Calculations on monoclinic NaMg4LaAs4 (space group P2/m) with PET-OMat-S+D3(BJ) (machine-learned potential) yield a K_0 of 52 GPa.

In experiments on HfC (Fm-3m), the bulk modulus is 242 GPa (room-temperature experiment of Brown et al. 1966). With PBE, we obtain for rock salt HfC a K_0 of 241 GPa.

Calculations on Sc2AlN3 (space group P-3m1) with SevenNet-0 (machine-learned potential) yield a K_0 of 241 GPa.

With PET-OMat-S (machine-learned potential), we obtain for monoclinic MgCdCo2O4 (space group Pm) (remark: not the ground state) a K_0 of 111 GPa.

Calculations on tetragonal Si5C4Ge (space group I-4) with PET-OMAD-S+D3(BJ) (machine-learned potential) yield a K_0 of 182 GPa.

With PBEsol, we obtain for LaLuO3 (space group P63/mmc) a K_0 of 140 GPa.

Experimentally, CdS (P63mc) has a bulk modulus of 62 GPa (wurtzite, 298 K). With MACE-MPA-0 (machine-learned potential), we obtain for wurtzite CdS (space group P63mc) a K_0 of 51 GPa.

Calculations on CdSnSSe (space group P4/mmm) with PET-MAD-S 1.6 (machine-learned potential) yield a K_0 of 60 GPa.

Calculations on hexagonal CoCu (space group P-6m2) with EAM (force field) yield a K_0 of 141 GPa.

With MACE-MPA-0 (machine-learned potential), we obtain for monoclinic CaHfTa2O8 (space group P2) a K_0 of 145 GPa.

With r2SCAN, we obtain for orthorhombic SiGe (space group I2_12_12_1) a K_0 of 85 GPa.

With MACE-MPA-0 (machine-learned potential), we obtain for ZrHfN2 (space group P4/mmm) a K_0 of 267 GPa.

With PBEsol, we obtain for orthorhombic CdZn3O4 (space group Amm2) a K_0 of 119 GPa.

Calculations on rhombohedral Cd3Hg2Te5 (space group R3m) with PBE yield a K_0 of 35 GPa.

With EAM (force field), we obtain for rhombohedral NiAl5 (space group R-3c) a K_0 of 103 GPa.

Calculations on trigonal MgBe2P2 (space group P-3m1) with PBEsol+D3 yield a K_0 of 102 GPa.

Calculations on tetragonal CaMgNb2P4 (space group P4/mmm) (on the lattice of CaMgTi2P4) with PBE yield a K_0 of 110 GPa.

With PBE, we obtain for Sc3AlN4 (space group P4/mmm) a K_0 of 202 GPa.

With PET-MAD-S 1.6 (machine-learned potential), we obtain for CsCl-type LiPb a K_0 of 36 GPa.

In the lab, ZrN (Fm-3m) shows a bulk modulus of 248 GPa. Calculations on ZrN (space group P63/mmc) with PBE yield a K_0 of 246 GPa.

With PBEsol, we obtain for tetragonal SnSi5 (space group I-4m2) (on the lattice of GeSi5) a K_0 of 113 GPa.

Calculations on cubic Li3Sb with r2SCAN yield a K_0 of 34 GPa.

Calculations on orthorhombic Ga2AlAs3 (space group Imm2) with MACE-MPA-0 (machine-learned potential) yield a K_0 of 71 GPa.

With MACE-MPA-0 (machine-learned potential), we obtain for half-Heusler YAuSn (space group F-43m) a K_0 of 84 GPa.